Simulation summary

formula & symmetry & case & theory & magnetic moment [μB/atom] & measured \\
\hline
VRu4Ge3 & I4/mmm & - & SCAN & 0.11 & - \\
MnGeCl4 & C2/m & - & PBEsol+SOC & 0.83 & - \\
D03 Fe3Al & - & (111)-plane biaxial strain: +1% & SCAN+rVV10 & 1.86 & unstrained Fe3Al (Fm-3m): saturation moment per atom 1.3 μB \\
Mn2CoSi3 & Cmmm & +4.5% uniaxial strain along [100] & PBEsol+SOC & 0.00 & - \\
CsCl-type CoSi & Pm-3m & opposite spins on successive (001) layers & rVV10 & 0.00 & - \\
SmMn2Ge2 & I4/mmm & - & PBEsol+SOC & 1.90 & saturation moment per atom 0.82 μB (ThCr2Si2-type body-centred tetragonal, single crystal, SQUID magnetometry) \\
MnIn12 & Im-3 & pressure: 2 GPa & r²SCAN & 0.28 & - \\
Fe4B3 & C2/c & +1.5% shear deformation between [001] and [010] & PBEsol & 0.89 & - \\